Simulation summary

PET-MAD-S 1.6+D3(BJ) (machine-learned potential) predicts that Al4Se3S [P-6m2] has a bulk modulus K of 32 GPa. PET-OMat-S (machine-learned potential) gives rhombohedral Ga5P3Sb2 [#160] a bulk modulus K of 57 GPa. PET-MAD-S 1.6 (machine-learned potential) gives tetragonal AlGa2NAs2 [#119] a bulk modulus K of 91 GPa. PET-OMat-S (machine-learned potential) gives Ag3Pt [Pm-3m] (on the lattice of Ag3In) a bulk modulus K of 59 GPa. When Pt (Fm-3m) is measured, the bulk modulus is 278.3 GPa (fcc). EAM (force field) predicts that Pt [Fm-3m] has a bulk modulus K of 281 GPa. Stillinger-Weber (force field) gives trigonal ZnCd2S3 [#156] a bulk modulus K of 74 GPa. PET-MAD-S 1.6 (machine-learned potential) gives BaZn2CTe [P3m1] a bulk modulus K of 56 GPa. Experiment gives Cu (Fm-3m) a bulk modulus of 142 GPa (isothermal). r²SCAN gives Cu [Fm-3m] a bulk modulus K of 160 GPa. MACE-MPA-0 (machine-learned potential) predicts that tetragonal TaScBa2O6 [#123] has a bulk modulus K of 147 GPa. PET-OMat-S+D3(BJ) (machine-learned potential) gives K2PdC2 [P-3m1] a bulk modulus K of 37 GPa. When CoSi (P213) is measured, the bulk modulus is 207 GPa. PBEsol predicts that B20 cobalt monosilicide has a bulk modulus K of 242 GPa. PET-OMAD-S (machine-learned potential) gives GaAlPSb [R3m] a bulk modulus K of 60 GPa.